Calculated properties

We ran AM05 on CrPtAs (P-62m, hexagonal) (remark: doubtful) and found that its mean density of states in a window of roughly ±0.2 eV centred on EF is 0.285 states/eV per atom and its spin polarisation near the Fermi level is 22.72 %.
We ran PBEsol on TaW2N3 (P-6m2, hexagonal) (-1% isotropic strain within the (0001) plane) and found that its mean density of states in a window of roughly ±0.2 eV centred on EF is 0.415 states/eV per atom.
When CuZnAsCl (Cm, monoclinic) is calculated with PBE+D3(BJ), the calculated density is 4.908 g/cm3, the mean distance to the closest neighbouring atom is 2.321 Å, the cell length a is 5.811 Å, the b is 4.078 Å, the lattice constant c is 6.833 Å and the conventional unit cell angle β is 90.19 deg.
When D022 tantalum trialuminide (I4/mmm, tetragonal) is calculated with TPSS, the mean atomic volume is 15.7 Å³ per atom. In experiments on TaAl3 (I4/mmm), the volume is 15.75 Å³/atom (293 K, diffraction).
We ran PBEsol on Ru5Cu2Al3 (P2/m, monoclinic) (P = 10 GPa) and found that its mean atomic volume is 12.4 Å³ per atom.
When ordered Mg0.5Hg0.5La2Se4 (I-4, tetragonal) is calculated with PBE, the formation enthalpy is -1.57 eV/atom.
When Sr3Hg3As2P (P-6, hexagonal) (using the Ca3Hg3As2P cell parameters) is calculated with PBE, the mean distance to the closest neighbouring atom is 2.984 Å and the ⟨d⟩ from the Sr site to its 11 NNs is 3.311 Å.
We ran PBEsol on NbNO5 (P4/nmm) and found that its calculated density is 4.185 g/cm3, its cell length a is 6.155 Å and its ⟨d⟩ from the N site to its 4 NNs is 1.359 Å.
We ran PBEsol on Li4TeSeO8 (Amm2, orthorhombic) (-1.5% isotropic strain within the (001) plane) (remark: doubtful) and found that its harmonic mean of the directional hole effective masses is 2.246 mₑ.
We ran PBE on Li4AuInGe2 (R-3m, rhombohedral) and found that its mean density of states in a window of roughly ±0.2 eV centred on EF is 0.311 states/eV per atom.
We ran PBE on Nb5WC3B3 (P3m1, trigonal) (P = 7.5 GPa) and found that its mean density of states in a window of roughly ±0.4 eV centred on EF is 0.431 states/eV per atom.
When CdGa2Bi2 (Cmmm) is calculated with vdW-DF2 (remark: doubtful: it includes the strain energy of another functional's geometry), the formation enthalpy is 0.21 eV/atom.
When Al3PAs2 (Imm2, orthorhombic) is calculated with r2SCAN, the calculated minimum vertical band gap is 1.941 eV.
We ran PBEsol on Co3Ni2Si10 (Immm, orthorhombic) and found that its maximum first-shell bond length around cobalt is 2.303 Å.
We ran LDA on lanthanum yttrium oxide (LaYO3) (P-3m1, trigonal) (biaxially strained by +1.6% in the (0001) plane, cell otherwise fixed) and found that its mean distance to the closest neighbouring atom is 2.329 Å, its shortest La nearest-neighbour distance is 2.308 Å and its maximum first-shell bond length around lanthanum is 2.665 Å.
We ran PBE on NiCu3 (P4/mmm) and found that its mean density of states in a window of roughly ±0.2 eV centred on EF is 0.557 states/eV per atom and its average Fermi velocity is 5.027 10⁵ m/s.